First-principles data

Within HSE06@PBE, Ga₄P₂AsSb in Cm, monoclinic is found to have a theoretical Eg^dir of 0.971 eV.
Within HSE06@PBE, the (001) surface of HfZrO4 in P21/c (5.4 Å film) is found to have a theoretical Eg^dir of 5.234 eV.
a HfO₂(100) slab in P4₂/nmc, tetragonal (t_film = 7.1 Å) was studied in PBE0@PBE, where its theoretical Eg^dir equals 6.239 eV. When bulk HfO2 (phase not stated) is measured, the smallest direct gap is 5.9 eV.
Within HSE06@PBE, Mg2ClBr3 in P2/m is found to have a theoretical Eg^dir of 5.792 eV.
Within HSE06@PBE, a sheet of Al2PCl in Pmn21 (2 layers) is found to have a theoretical Eg^dir of 2.504 eV.
Within PBEsol, the (001) surface of KF in Fm-3m (5.4 Å film) is found to have a theoretical Eg^dir of 5.230 eV. Experimentally, bulk KF (NaCl structure, Fm-3m) has a band gap of 11.0 eV (approximate value).
a Zn₂SeTe(112̄0) slab in P3m1, trigonal (t_film = 8.2 Å) was studied in PW91, where its theoretical Eg^dir equals 2.033 eV. As measured, bulk ZnSe0.5Te0.5 (alloy, F-43m) has a band gap of 2.3 eV.
a 3C-SiC(110) slab in F4̄3m, cubic (6.2-Å-thick slab passivated with hydrogen) was studied in HSE06@PBE, where its theoretical Eg^dir equals 3.441 eV. As measured, bulk SiC (cubic, F-43m) has a smallest direct gap of 6.0 eV (300 K).
A sheet of ZnI2O6 in P3 (1 layer) was studied in HSE06@PBE, where its theoretical Eg^dir equals 5.148 eV.
a KHS(010) slab in P2₁/m, monoclinic (t_film = 4.9 Å) was studied in PBE, where its theoretical Eg^dir equals 3.181 eV.
Within MS2, a (100)-oriented surface of stishovite (SiO₂) (t_film = 8.5 Å) is found to have a theoretical Eg^dir of 5.047 eV. Experiment gives bulk SiO2 (P42/mnm) an optical gap of 8.75 eV (single crystal, 290 K, optical absorption threshold).
a wurtzite MgTe(101̄0) slab (t_film = 15.8 Å) was studied in PBEsol, where its theoretical Eg^dir equals 2.402 eV. Experimentally, bulk MgTe (β, wurtzite, P63mc) has a band gap of 3.49 eV (direct).